1. YGeTaO6 in P-31c, No. 163: r²SCAN bulk modulus B 173 GPa
2. β-Cr2N in P-31m: MACE-MPA-0 (machine-learned potential) bulk modulus B 265 GPa [measured: bulk modulus 275 GPa (powder, synchrotron X-ray diffraction in a diamond anvil cell)]
3. ordered Rb1.5KLi0.5Bi in R-3m, No. 166: GGA-PBEsol bulk modulus B 12 GPa
4. TaNbFe in Fmmm, No. 69: GGA-PBEsol bulk modulus B 225 GPa
5. W4MoGe3 in I4/mcm, No. 140: r²SCAN bulk modulus B 253 GPa
6. Hg2Be3S4Se in I-4m2: GGA-PBEsol bulk modulus B 77 GPa
7. RhTi4Al5 in P4/mmm, No. 123: r²SCAN bulk modulus B 131 GPa
8. Mn2Ni5Co in P3m1, No. 156: SevenNet-l3i5 (machine-learned potential) bulk modulus B 285 GPa
9. ZrRuFeSn in F-43m: SevenNet-0 (machine-learned potential) bulk modulus B 154 GPa
10. Sr2Pb4I11Br in Pm: r2SCAN+rVV10 bulk modulus B 13 GPa
11. Rb2CdGeTe4 in I-42m, No. 121: MACE-MPA-0 (machine-learned potential) bulk modulus B 13 GPa
12. SrY2Cl8 in P4/mmm, No. 123: vdW-DF-C09 bulk modulus B 43 GPa
13. MnTaMoIr in P-43m, No. 215: rVV10 bulk modulus B 221 GPa
14. Cd4SnS2Se3 in R-3m, No. 166: PET-OMat-S (machine-learned potential) bulk modulus B 60 GPa
15. AgAuS in P1, No. 1, P1-ordered, unlike-pair fraction 62%: PET-OMat-S+D3(BJ) (machine-learned potential) bulk modulus B 42 GPa
16. ordered Zr0.8Ti0.2S in C2/m, No. 12: SevenNet-0 (machine-learned potential) bulk modulus B 110 GPa